Ag₂CdSiTe₄ in Aem2
functional: hybrid DFT (HSE06)
computed energy band gap: 0.00 eV

Fe₂Si (diiron silicide) in P-3m1, AFM, alternating (11-20) planes
functional: DFT-PBEsol
atomic volume: 10.4 Å³/atom

ordered PtSe₀.₁₂₅S₀.₈₇₅ in P1, -0.8% uniaxial strain parallel to [010]
functional: DFT-PBEsol
strain-induced change in total energy: 0.432 meV/atom
uniaxial stress (tension positive): -0.962 GPa

Hf₂MnPt₉ in P4/mmm
functional: HISS
atomic volume: 15.6 Å³/atom

Au₇Ni₃ in C2/m
functional: DFT (r2SCAN)
remark: doubtful
electronic DOS in a window of about ±0.2 eV centered on the Fermi energy: 0.767 states/eV per atom

NbCr₆Mo in P4/mmm
functional: SevenNet-l3i5 (machine-learned potential)
bulk modulus: 251 GPa

C18H10Cl2O2S2 in P-1, at 2 GPa
functional: DD-RSH-CAM
computed energy band gap: 2.78 eV
expt.: C18H10Cl2O2S2 (P-1) at ambient pressure: optical gap 2.08 eV (295 K, optical spectroscopy)

MgTi₂TaO₆ in R3, +1.6% biaxial strain parallel to (0001)
functional: BEEF-vdW
remark: doubtful: the average over energy may be far from the value at the Fermi level itself, and can even change the other way
electronic DOS in a window of about ±0.2 eV centered on the Fermi energy: 0.487 states/eV per atom

orthorhombic beryllium silicon nitride in Pna2₁, -1% biaxial strain parallel to (010)
functional: DD-r2SCANH
computed lowest direct band-gap energy E_dir: 7.635 eV

Pt₂ZnGa₂ in P-3m1
functional: TM
atomic volume: 16.0 Å³/atom

NaBaLaBr6 in P3
functional: DFT (r2SCAN)
atomic volume: 30.8 Å³/atom

Mn5Fe in Cmmm
functional: DFT (r2SCAN)
remark: doubtful: the run may have ended in a false, metastable or unconverged electronic or spin state
bulk modulus: 86 GPa

FeRuPt₄Ni₄ in P4mm, -0.75% biaxial strain parallel to (110)
functional: hybrid DFT (HSE06)
remark: doubtful
strain-induced change in total energy: -0.297 meV/atom
mean biaxial stress (tension positive): -1.439 GPa

MnZn₁₂ in Im-3, same cell size and shape as MnAl₁₂
functional: DFT (r2SCAN)
computed energy band gap: 0.00 eV

SrPd₄O₈ in R-3m
functional: PBEsol+DMFT
maximum dynamically screened moment of a d shell in the paramagnetic state: 1.517 μB
maximum instantaneous local moment of a d shell: 1.640 μB

Nb₂WVS₈ in Pmm2
functional: DFT (LDA)
remark: doubtful
total magnetic moment per atom: 0.00 μB/atom

P₄N₆O in Pnnm
functional: DFT (r2SCAN)
me*: 0.63 m_e

Mg4ZnSeTe4 in Cm, +1.5% biaxial strain in the (001) plane
functional: DFT-PBEsol
atomic volume: 31.1 Å³/atom

C₂F₃N in Cmc2₁, pressure: 3 GPa
functional: r2SCAN+D4
remark: doubtful
directional harmonic mean hole mass ⟨1/mh*⟩⁻¹: 8.972 m_e

SrMg₂As₂O₈ in P-3
functional: MACE-MPA-0 (machine-learned potential)
Voigt–Reuss–Hill shear modulus: 23.76 GPa
Hill-averaged Young's modulus: 63.57 GPa
elastic stiffness constant C11: 106.2 GPa
elastic stiffness constant C12: 52.50 GPa
elastic stiffness constant C13: 42.27 GPa
elastic stiffness constant C33: 102.9 GPa

ordered W₁.₅Mo₁.₅Ni in P4mm
functional: DFT (r2SCAN)
computed energy band gap: 0.00 eV

rock-salt YN in Fm-3m, +3.38% shear strain between [001] and [110]
functional: DFT (r2SCAN)
strain-induced change in total energy: 6.878 meV/atom
τ: 4.445 GPa

Cs₂Hg₂S₃ in C2/m
functional: DFT (r2SCAN)
formation energy: -0.75 eV per atom

ZnPo (zinc polonide) in P6₃mc
functional: B3PW91
computed energy band gap: 0.72 eV

AgZn₂GaS₂Se₂ in Cm
functional: DFT-PBEsol
directional harmonic mean hole mass ⟨1/mh*⟩⁻¹: 0.276 m_e

Mg₂ZnAs₂ in Ibam, -3% uniaxial strain parallel to [001]
functional: hybrid DFT (HSE06)
computed lowest direct band-gap energy E_dir: 0.785 eV

ordered Bi₂Se₂Te₀.₅S₀.₅ in C2/m
functional: rev-vdW-DF2
atomic volume: 29.5 Å³/atom

Co2FeSi in Fm-3m
functional: DFT-PBEsol
electronic DOS in a window of about ±0.4 eV centered on the Fermi energy: 1.183 states/eV per atom
spin polarization near EF: -68.64 %
maximum site-projected spin moment: 2.651 μB
expt.: ordered moment 2.6 μB (L2_1 full Heusler, for Fe, 300 K, XMCD at L2)

Ba3Ag2Bi4 in C2/m
functional: DFT-PBEsol
theoretical density: 7.910 g/cm^3
average nearest-neighbor distance: 3.067 Å
lattice parameter a: 12.87 Å
unit-cell edge length b: 5.015 Å
unit-cell parameter c: 9.844 Å
lattice parameter β (conventional cell): 104.7 degrees

CsRbLaRuO₆ in F-43m
functional: SCAN+rVV10
formation energy: -1.99 eV per atom

COSe in R3m, +4.5% biaxial strain parallel to (10-10)
functional: rVV10
atomic volume: 23.7 Å³/atom

Ba₂Au₅BiSb₂ in P-4m2
functional: DFT-PBEsol
atomic volume: 26.8 Å³/atom